Simulation summary

With PET-OMat-S (machine-learned potential), we obtain for Pb$_3$GeSn$_2$ (space group P3m1) (remark: without LO-TO splitting) a highest Γ-point phonon frequency of 183 cm^-1.
With SevenNet-l3i5 (machine-learned potential), we obtain for Mg2PtRhCu4 (space group I4/mmm) (remark: without LO-TO splitting) a highest Γ-point phonon frequency of 319 cm^-1.
With r2SCAN meta-GGA, we obtain for ordered Mg$_{0.75}$Zn$_{0.25}$S$_{0.75}$Se$_{0.25}$ (space group P3m1) (remark: without LO-TO splitting) a highest Γ-point phonon frequency of 396 cm^-1.
With PET-OMat-S (machine-learned potential), we obtain for In$_2$SrH$_2$ (space group P$\bar{3}$m1) (remark: without LO-TO splitting) a highest Γ-point phonon frequency of 1077 cm^-1.
Calculations on SnKAs (space group P3m1) with GGA-PBEsol (remark: without LO-TO splitting) yield a highest Γ-point phonon frequency of 212 cm^-1.
With r2SCAN meta-GGA, we obtain for SnPb$_3$O$_6$ (space group R$\bar{3}$) (at 3 GPa) (remark: without LO-TO splitting) a highest Γ-point phonon frequency of 695 cm^-1.
With r2SCAN meta-GGA, we obtain for TlCdAs$_3$O$_6$ (space group R3) (remark: without LO-TO splitting) a highest Γ-point phonon frequency of 813 cm^-1.
With r2SCAN meta-GGA, we obtain for α-cristobalite GeO2 (space group P41212) (-1% biaxial strain in the (100) plane) (remark: without LO-TO splitting) a highest Γ-point phonon frequency of 947 cm^-1. In the lab, unstrained GeO2 (rutile, P42/mnm) shows a highest zone-centre phonon of 870 cm⁻¹ (single crystal, B2g, Raman).
Calculations on SrCu2O2 (space group I41/amd) with BEEF-vdW (remark: without LO-TO splitting) yield a highest Γ-point phonon frequency of 566 cm^-1.
Calculations on Hf3Zn (space group P4/mmm) with DFT-LDA (remark: without LO-TO splitting) yield a highest Γ-point phonon frequency of 173 cm^-1.
Calculations on Ga$_4$AlAs$_2$Bi$_3$ (space group Imm2) with PET-OMat-S (machine-learned potential) (remark: without LO-TO splitting) yield a highest Γ-point phonon frequency of 307 cm^-1.
Calculations on TiTe$_3$ (space group P4/mmm) with HSE06 hybrid DFT (remark: without LO-TO splitting) yield a highest Γ-point phonon frequency of 174 cm^-1.
With r2SCAN meta-GGA, we obtain for Bi$_3$YO$_4$Se$_2$ (space group Amm2) (+1% biaxial strain in the (001) plane) (remark: without LO-TO splitting) a highest Γ-point phonon frequency of 512 cm^-1.
Calculations on CuCa$_2$O$_3$ (space group Immm) with HSEsol (remark: without LO-TO splitting) yield a highest Γ-point phonon frequency of 673 cm^-1. In experiments on it, the highest zone-centre phonon is 670 cm⁻¹ (powder, FTIR transmission).
Calculations on MgGe2S2Se (space group Immm) with SevenNet-l3i5 (machine-learned potential) (remark: without LO-TO splitting) yield a highest Γ-point phonon frequency of 212 cm^-1.
Calculations on Ge4S2SeTe (space group Cm) with r2SCAN meta-GGA (remark: doubtful: it relaxed to a cell whose proportions differ from the given one's by over 8%; without LO-TO splitting) yield a highest Γ-point phonon frequency of 272 cm^-1.
With optB88-vdW, we obtain for RhAuO$_2$ (space group P6$_3$/mmc) (remark: without LO-TO splitting) a highest Γ-point phonon frequency of 619 cm^-1.
With GGA-PBEsol, we obtain for rutile (TiO$_2$) (remark: without LO-TO splitting) a highest Γ-point phonon frequency of 794 cm^-1. Experiment gives it a highest zone-centre phonon of 24.78 THz (rutile, B2g mode, Raman scattering).
With r2SCAN meta-GGA, we obtain for Sc$_2$Sr$_3$O$_5$S (space group P4/mmm) (+2.25% biaxial strain in the (001) plane) (remark: without LO-TO splitting) a highest Γ-point phonon frequency of 746 cm^-1.
With GGA-PBEsol, we obtain for ScSrBaSbO$_6$ (space group Cm) (remark: without LO-TO splitting) a highest Γ-point phonon frequency of 754 cm^-1.
With MACE-MPA-0 (machine-learned potential), we obtain for Ni$_2$SrSi$_2$N (space group I4/mmm) (+1% uniaxial strain along [100]) (remark: without LO-TO splitting) a highest Γ-point phonon frequency of 701 cm^-1.
Calculations on rutile SnO$_2$ (+1% biaxial strain in the (100) plane) with r2SCAN meta-GGA (remark: without LO-TO splitting) yield a highest Γ-point phonon frequency of 756 cm^-1. In the lab, unstrained SnO2 (P42/mnm) shows a highest zone-centre phonon of 781 cm⁻¹ (Raman).
With r2SCAN meta-GGA, we obtain for ordered Mg$_{0.5}$Cd$_{0.25}$Zn$_{0.25}$O (space group P$\bar{4}$m2) (remark: without LO-TO splitting) a highest Γ-point phonon frequency of 629 cm^-1.
With HISS, we obtain for AuMgCu2 (space group P4/mmm) (remark: without LO-TO splitting) a highest Γ-point phonon frequency of 275 cm^-1.